Calculated properties

rock-salt BaTe (Fm-3m) was studied in rev-vdW-DF2, where its polycrystalline shear modulus in the Voigt-Reuss-Hill approximation equals 17.69 GPa, its Young's modulus (Voigt–Reuss–Hill average) equals 44.46 GPa, its c11 equals 75.74 GPa, its c12 equals 7.80 GPa and its c44 equals 11.07 GPa.
AlN (pressurized to 4 GPa) was studied in DFT (PBE), where its atomic volume equals 10 Å3/atom. As measured, AlN (P63mc) at ambient pressure has a volume of 10.43 Å³/atom (diffraction).